First-principles data

| Formula | Symmetry | System | Theory | Volume [Å³/atom] | experiment |
|---|---|---|---|---|---|
| LuNbO4 | #115 | - | PBE+rVV10L | 11 | - |
| 3R-MoS2 | #160 | (0001) plane strained biaxially by +1% | PET-MAD-S 1.6+D3(BJ) (machine-learned potential) | 18 | unstrained MoS2 (R3m): volume = 17.73 Å³/atom (diffraction) |
| GeO4Te | #65 | at 20 GPa | DFT (PBEsol) | 11 | - |
| Si8TaTi2V | #21 | - | r2SCAN meta-GGA | 14 | - |
| Na2O4PbSn | #187 | - | DFT (PBE) | 17 | - |
| Bi2Th | #129 | - | r2SCAN meta-GGA | 32 | volume = 31.27 Å³/atom (diffraction) |
| GeSnO4 | P63mc | - | PET-MAD-S 1.6 (machine-learned potential) | 24 | - |
| Ca2In | #62 | (001) plane strained biaxially by +2% | DFT (PBEsol) | 32 | unstrained Ca2In (Pnma): volume = 32.53 Å³/atom (diffraction) |
| fcc Pt | - | - | SCAN | 15 | volume = 15.08 Å³/atom (diffraction) |
| AgCrO2 | #12 | (100) plane strained biaxially by -3% | MACE-MPA-0 (machine-learned potential) | 12 | unstrained AgCrO2 (R-3m): volume = 11.90 Å³/atom (diffraction) |
| CGeSn2 | #160 | - | DFT-LDA | 22 | - |
| hexagonal delafossite CuO2Sc | - | (10-10) plane strained biaxially by +2.4% | rigid-ion Morse (force field) | 13 | unstrained CuO2Sc (P63/mmc): volume = 12.78 Å³/atom (11 K, diffraction) |
| Gd2O7Ru2 | #141 | - | PBE+U | 12 | - |
| Mo2S8TaW | #44 | (010) plane strained biaxially by +3.6% | r2SCAN+D3(BJ) | 19 | - |
| C | Fd-3m | - | DFT-LDA | 6 | volume = 5.67 Å³/atom (303 K, diffraction) |
| SiGe | P3m1 | - | PET-MAD-S 1.6 (machine-learned potential) | 21 | - |